- Cd₂Zn₃Se₅ in I4̄m2, (001)-plane biaxial strain: +1.2%: r²SCAN CBM effective mass 0.11 m_e
- TiTaFeIr in F4̄3m: LDA density of electronic states g(E) within roughly 0.2 eV on either side of the Fermi level 0.870 states/eV per atom, Fermi-surface average of vF 3.423 10⁵ m/s, spin polarization near EF 32.37 %, maximum site-projected spin moment 1.379 Bohr magnetons
- Mg₃BN₃ in P4/mmm: GGA-PBEsol average volume per atom 10.6 Å³/atom; vs experiment: Mg3BN3 (P63/mmc): volume 12.46 Å³/atom (diffraction)
- Zr₂IrRu₃ in R3̄m, (0001)-plane biaxial strain: +1.5%: rMS-RPBEl average volume per atom 16.7 Å³/atom
- Co₂Pt₅Ni₃ in C2/m: GGA-PBEsol shortest Pt–neighbor distance in the first coordination shell 2.600 angstrom, longest Pt–neighbour distance in the first coordination sphere 2.677 angstrom
- HfSiO₄ in Cmmm, (010)-plane biaxial strain: -2.4%: r²SCAN hole conductivity effective mass (directional harmonic mean) 1.686 m_e, mean in-plane stress (negative in compression) -22.37 GPa
- C₆H₄BrAsO₂ in P1, pressurized to 2 GPa: PBEsol+D3(BJ) hole conductivity effective mass (directional harmonic mean) 1.745 m_e
- ZnN₂O₆ in Pa3̄: GGA-PBEsol cell parameter a 7.495 angstrom, theoretical density 2.988 g/cm³, average nearest-neighbor distance 1.354 angstrom, shortest O–neighbor distance in the first coordination shell 1.259 angstrom, longest O–neighbour distance in the first coordination sphere 1.259 angstrom
- HfCo₂Sn in P4₂/mmc, AFM stacking of FM (110) layers: r²SCAN (remark: doubtful: it includes the strain energy of another functional's geometry) energy difference ΔE relative to the calculation started from ferromagnetic (FM) order 189.6 meV per Co atom
- BaAgSeF in P4/nmm: revPBE0 calculated minimum direct energy gap 2.969 eV
- RbLiH₂Br₂Cl₂ in C2, uniaxial [010] strain of -2.4%: WC calculated bandgap energy 4.51 eV
- Li₃AgI₄ in Pc: GGA-PBEsol CBM effective mass 0.31 m_e
- HfSn4S8Se2 in C2/m: r²SCAN+D3(BJ) hole conductivity effective mass (directional harmonic mean) 0.486 m_e
- Ta₂Nb₂VN₅ in P6̄m2: r²SCAN average volume per atom 10.4 Å³/atom
- Zn₃HgSe₄ in Cm: r²SCAN+D4 (remark: doubtful: it includes the strain energy of another functional's geometry) E_form -0.66 eV atom⁻¹
- C₁₂H₁₈Cd₂Cl₄N₆Te₂ in P1̄: rVV10 (remark: doubtful) CBM effective mass 5.26 m_e
- CmS₂ in P2₁/m: GGA-PBEsol cell parameter a 3.860 angstrom, cell length b 3.844 angstrom, c-axis lattice parameter 7.909 angstrom, theoretical density 8.808 g/cm³, average nearest-neighbor distance 2.786 angstrom, cell angle beta (conventional cell) 90.18 deg
- Hf₂VPb in P4/mmm: PBEsol+SOC density of electronic states g(E) within roughly 0.2 eV on either side of the Fermi level 0.886 states/eV per atom
- SiS in Cmc2₁, uniaxial [100] strain of +2.25%: HSE06+D3(BJ) average volume per atom 21.5 Å³/atom
- RbMgCrCl₆ in P312, AFM stacking of FM (101̄0) layers: GGA-PBEsol average volume per atom 27.5 Å³/atom
- W₂MoCo₃ in Pmm2: PET-OMat-S (machine-learned potential) average volume per atom 13.3 Å³/atom
- Hf₂FePtSb₂ in I4̄2d, (001)-plane biaxial strain: +2.4%: ωB97X calculated minimum direct energy gap 5.427 eV
- Y6WO12 in R-3, at 12 GPa: r²SCAN (V − V0)/V0 -6.417 %
- CaSn₂S₃ in P3̄m1: LDA hole conductivity effective mass (directional harmonic mean) 0.195 m_e, median optical transition energy 3.232 eV
- InAlSb₂ in P6₃mc: r²SCAN+D3(BJ) theoretical density 5.420 g/cm³, average nearest-neighbor distance 2.705 angstrom, cell parameter a 4.344 angstrom, c-axis lattice parameter 14.45 angstrom, ⟨dNN⟩ (In site, 3-fold coordination) 2.806 angstrom
- RbB3S5 in P1, on the lattice of KB3S5: GGA-PBEsol (remark: doubtful) hole conductivity effective mass (directional harmonic mean) 2.331 m_e
- KMg₂BO₃F₂ in R32: SevenNet-l3i5 (machine-learned potential) (remark: without LO-TO splitting) highest-frequency Γ mode without LO–TO splitting 1243 cm^-1
- HfTi₂PdNi₃P₄ in Pm, at the lattice parameters of HfTi₂PdNi₃As₄: r²SCAN density of electronic states g(E) within roughly 0.4 eV on either side of the Fermi level 0.385 states/eV per atom, G_VRH 62.31 GPa, Young's modulus (Voigt–Reuss–Hill average) 155.1 GPa, Poisson's ratio (Voigt–Reuss–Hill average) 0.244, longitudinal sound velocity vl (polycrystalline) 5.279 km s⁻¹, transverse elastic wave velocity in the polycrystal 3.070 km s⁻¹
- Co₅Fe₃ in Cmmm: GGA-PBEsol (remark: without LO-TO splitting) highest-frequency Γ mode without LO–TO splitting 314 cm^-1
- Ta₃Pb in I4̄2m, (110)-plane biaxial strain: -4.5%: GGA-PBEsol average volume per atom 19.1 Å³/atom
- Ti2TaNbCo4Al4 in Cm, +3% biaxial strain in the (001) plane: PET-OMat-S (machine-learned potential) energy relative to the unstrained structure 18.24 meV/atom, mean in-plane stress (negative in compression) 6.696 GPa
- Zr₃NbCN₃ in Amm2: HSE lowest zone-centre optic mode frequency (negative when imaginary) 119.5 cm^-1